Zn3(BO3)2 (P-1); r²SCAN+rVV10; theoretical density: 4.28 g/cm^3; decomposition energy (negative if stable): 33 meV atom⁻¹; cohesive energy (E_coh): 5.23 eV/atom
Mn2CrAl(3 3 1) surface (Fm-3m); r2SCAN; specific surface energy: 1.76 J m-2
PdBi2 (Pa-3); r²SCAN+rVV10; volume: 25.5 Å³ per atom [experiment: PdBi2 (I4/mmm): volume 24.46 Å³/atom (diffraction)]
RbAlTe2 (C2/c); HSE06; calculated lowest direct bandgap: 2.86 eV; calculated E_g (with SOC): 2.81 eV
PbS (P63/mmc); rev-vdW-DF2; volume: 26.8 Å³ per atom [experiment: PbS (Fm-3m): volume 25.86 Å³/atom (120 K, diffraction)]
Lu5Pd4Zr10N20(1 1 2) surface (C2/m); r2SCAN; specific surface energy: 1.54 J m-2
Cs5La12Ga18Ge10 (Pmm2); r²SCAN+rVV10 (remark: the magnetic order is undecided); total magnetic moment per atom: 0.01 μ_B/atom
Al2O3 (R-3m); r2SCAN; total magnetic moment per atom: 0.00 μ_B/atom
W5ReSi12(1 0 0) surface (Cmme); the study of adsorption in HSE06+D4 (starting from r²SCAN's structures) (remark: on one of two sides that nearly tie); energy change on hydrogen adsorption using the HSE06 hybrid functional with Grimme's D4 dispersion: -0.74 eV; energy change on chlorine adsorption using the HSE06 hybrid functional with Grimme's D4 dispersion: -1.52 eV; HSE06-D4 adsorption energy of H relative to that of Cl: 0.79 eV
Hg3(BO3)2 (R-3c); r2SCAN; volume: 14.0 Å³ per atom [experiment: volume 13.55 Å³/atom (293 K, diffraction)]
ThRu3 (P4/mbm); r2SCAN; Wulff shape elongation: 1; Wulff shape flatness: 1.01; surface area fraction of the dominant form on the equilibrium crystal shape: 18 %; average surface energy of the equilibrium crystal shape: 1.89 J m-2; formation energy of a 5 nm nanoparticle: 0.058 eV/atom; sphericity of the Wulff shape: 0.97
W2Co3Si Laves phase(11-20) surface; r2SCAN; WF: 4.49 eV
LaLuO3 (R-3); HSE06; calculated lowest direct bandgap: 4.41 eV; calculated E_g (with SOC): 4.39 eV; theoretical density: 7.47 g/cm^3; decomposition energy (negative if stable): 53 meV atom⁻¹ [experiment: LaLuO3 (Pnma): optical gap 5.6 eV (at an unstated temperature, on a single crystal)]
Th2Rh12As7 (P-3); r2SCAN; total magnetic moment per atom: 0.00 μ_B/atom
ZrNbGa2Al2 (C2/m); r2SCAN; volume: 16.8 Å³ per atom
Hg4Zn3BeSe8 (P1); r²SCAN+rVV10; calculated band gap: 0.73 eV
CaY4AgAlBi (P4/mbm); r2SCAN; B_0: 55 GPa
Y7ScO12 (C2/c); r²SCAN+rVV10; Wulff shape elongation: 1.01; Wulff shape flatness: 1.01; surface area fraction of the dominant form on the equilibrium crystal shape: 50 %; average surface energy of the equilibrium crystal shape: 1.22 J m-2; formation energy of a 5 nm nanoparticle: -3.753 eV/atom; sphericity of the Wulff shape: 0.85
Zr2InCBi (P-3m1); a learned potential, on slabs that it relaxed and DFT didn't; area-weighted surface energy of the Wulff shape (MLIP-relaxed slabs, no DFT relaxation): 0.46 J m-2; percentage area of the dominant form in the equilibrium habit, from slabs optimised with a machine-learned interatomic potential and not DFT: 77 %; flatness of the Wulff construction from slabs optimized with a machine-learned interatomic potential and not with DFT: 6.63; elongation of the Wulff polyhedron based on surface slabs relaxed by a machine-learned force field instead of DFT: 1; equilibrium morphology sphericity (slabs optimised by ML potential, not by DFT): 0.53
tetragonal perovskite TiSnO3 (P4mm); r2SCAN; volume: 13.3 Å³ per atom
Ta5C3N (Cm); a learned potential, on a structure that the potential relaxed and DFT didn't; MLIP-relaxed volume (no DFT relaxation): 11.84 Å³ per atom; MLFF formation energy E_form of the MLFF-optimised structure without DFT re-optimisation: -0.798 eV/atom; MLIP energy above competing phases (MLIP-relaxed structure, no DFT relaxation): 68 meV atom⁻¹
MnFe5Al2 (P-4m2); r2SCAN; shear modulus G: 36 GPa; Young's modulus (Y): 98 GPa
HfW8Al (P4/m), element: Al; r2SCAN; γ (most stable face and termination): 2.02 J m-2; electron work function for the energetically most favorable surface orientation and termination: 4.11 eV; proportion of aluminum on the lowest-energy crystal face as viewed from above: 68 %
InGeTe2 (R-3m), (10-11) surface; r²SCAN+rVV10; specific surface energy: 0.41 J m-2
Sr15Co2Sc2Ti6O35 (P1); r2SCAN (remark: the magnetic order is undecided); total magnetic moment per atom: 0.07 μ_B/atom
double perovskite Mn2CrSbO6; r²SCAN+U; maximum on-site magnetic moment: 4.21 Bohr magnetons; spontaneous magnetization: 0.00 T; magnetic energy difference ΔE = E_other − E_FM (lowest-energy other order): -20 meV per magnetic atom [experiment: ordered moment 4.8 μB (for Mn, 2 K, neutron powder diffraction)]
Ta17SbN30 (Amm2); r2SCAN; volume: 12.8 Å³ per atom
Lu5Pt9ZnSn4 (I-4); r2SCAN; theoretical density: 14.51 g/cm^3; cohesive energy (E_coh): 5.57 eV/atom; electronic DOS g(E_F): 0.413 per eV per atom
Ti6Pd7Al16 (F-43m); a learned potential, on a structure that the potential relaxed and DFT didn't; MLIP-relaxed volume (no DFT relaxation): 15.69 Å³ per atom; MLFF formation energy E_form of the MLFF-optimised structure without DFT re-optimisation: -0.521 eV/atom; MLIP energy above competing phases (MLIP-relaxed structure, no DFT relaxation): 161 meV atom⁻¹
HfPd2Ag (I4/mmm); r2SCAN; total magnetic moment per atom: 0.00 μ_B/atom
Na16Hg3Te8 (R-3m); r2SCAN; total magnetic moment per atom: 0.00 μ_B/atom
HfCd (P4/nmm); r2SCAN; total magnetic moment per atom: 0.00 μ_B/atom